crystal	space group	system	functional	average volume per atom [A^3/atom]	measured
TiSSe	P-3m1	-	HSE06+D3(BJ)	19	-
GST124	R3m	-	rVV10	33	-
rock-salt zinc(II) oxide	-	-	DFT (PBEsol)	10	ZnO (P63mc): volume 11.90 Å³/atom (298 K, diffraction)
Ag2AuTeSe3Br	Cm	-	DFT (PBEsol)	27	-
Ti2Rh	I4/mmm	-	r2SCAN meta-GGA	15	-
NiRhAl2	P3m1	-	HSE06 hybrid DFT	14	-
HfTiWN3	I4mm	-	r2SCAN meta-GGA	11	-
VRuCoSi3	R3m	+2% biaxial strain in the (0001) plane	HSE06 hybrid DFT	14	-